Simulation summary

GFN1-xTB (tight binding) run on trigonal AlGa3In4N8 in P3m1 finished: G_Hill = 36.44 GPa, modulus of elasticity (Hill average) = 95.92 GPa, C11 = 134.2 GPa, C12 = 59.61 GPa, C13 = 57.03 GPa, C33 = 170.7 GPa
EAM (force field) run on Fe3Co4PtPd4 in Pmm2 finished: G_Hill = 56.36 GPa, modulus of elasticity (Hill average) = 153.4 GPa, Hill-averaged Poisson ratio = 0.361, aggregate compressional wave velocity VP = 4.847 km s⁻¹, transverse elastic wave velocity in the polycrystal = 2.262 km s⁻¹, θD from the mean sound velocity = 323.6 K
PET-OMAD-S (machine-learned potential) run on TaV5CN5 in P3m1 finished: G_Hill = 149.8 GPa, modulus of elasticity (Hill average) = 383.1 GPa, C11 = 464.2 GPa, C12 = 177.9 GPa, C13 = 214.2 GPa, C33 = 459.6 GPa
MACE-MPA-0 (machine-learned potential) run on hexagonal AlTa6SiC4 in P-6m2 finished: G_Hill = 143.0 GPa, modulus of elasticity (Hill average) = 363.4 GPa, C11 = 448.6 GPa, C12 = 164.4 GPa, C13 = 192.9 GPa, C33 = 385.2 GPa
PET-OMat-S (machine-learned potential) run on monoclinic InScY6N8 in C2/m finished: G_Hill = 105.8 GPa, modulus of elasticity (Hill average) = 259.0 GPa
SevenNet-0 (machine-learned potential) run on orthorhombic VWSiN in Pmm2 finished: G_Hill = 48.33 GPa, modulus of elasticity (Hill average) = 137.0 GPa, Hill-averaged Poisson ratio = 0.417, aggregate compressional wave velocity VP = 6.083 km s⁻¹, transverse elastic wave velocity in the polycrystal = 2.296 km s⁻¹, θD from the mean sound velocity = 333.9 K
PET-OMat-S (machine-learned potential) run on orthorhombic V3HfO8 in Cmmm finished: G_Hill = 108.2 GPa, modulus of elasticity (Hill average) = 279.0 GPa
PBEsol run on orthorhombic Ca3SiS in Imma finished: G_Hill = 17.30 GPa, modulus of elasticity (Hill average) = 45.59 GPa, Hill-averaged Poisson ratio = 0.317, aggregate compressional wave velocity VP = 5.441 km s⁻¹, transverse elastic wave velocity in the polycrystal = 2.814 km s⁻¹
MACE-MPA-0 (machine-learned potential) run on vysotskite (PdS) in P4_2/m finished: G_Hill = 31.18 GPa, modulus of elasticity (Hill average) = 85.70 GPa, C11 = 150.0 GPa, C12 = 94.51 GPa, C13 = 88.18 GPa, C33 = 183.8 GPa
MACE-MPA-0+D3(BJ) (machine-learned potential) run on zincblende AlAs finished: G_Hill = 35.26 GPa, modulus of elasticity (Hill average) = 93.70 GPa, C11 = 119.9 GPa, C12 = 76.88 GPa, C44 = 49.07 GPa, Hill-averaged Poisson ratio = 0.329; vs measured: shear modulus 42.4 GPa, Young's modulus 116 GPa, C11 119.3 GPa (zinc blende, 300 K), C12 57.5 GPa (zincblende), C44 59 GPa, Poisson's ratio 0.26 (zincblende)
SevenNet-0 (machine-learned potential) run on orthorhombic TiZr3Se8 in Pmm2 (remark: doubtful: it relaxed to a cell whose proportions differ from the given one's by over 8%) finished: G_Hill = 8.36 GPa, modulus of elasticity (Hill average) = 21.49 GPa, Hill-averaged Poisson ratio = 0.285, aggregate compressional wave velocity VP = 2.529 km s⁻¹, transverse elastic wave velocity in the polycrystal = 1.386 km s⁻¹, θD from the mean sound velocity = 147.6 K
PET-OMat-S (machine-learned potential) run on fcc Co finished: G_Hill = 97.31 GPa, modulus of elasticity (Hill average) = 244.9 GPa, C11 = 240.8 GPa, C12 = 132.8 GPa, C44 = 144.3 GPa; vs measured: Young's modulus 199.7 GPa (β (fcc), 298 K), C11 225 GPa (298 K), C12 160 GPa (298 K), C44 92 GPa (298 K); Co (P63/mmc): shear modulus 76.3 GPa